formula; space group; theory; largest single-site spin moment (m_max) [μB]; measured
Cu2FeSiS4; Pmn21; BEEF-vdW; 3.192; ordered moment 2.9 μB (for Fe, give or take 0.1, at 2 K, by neutron diffraction, on a powder)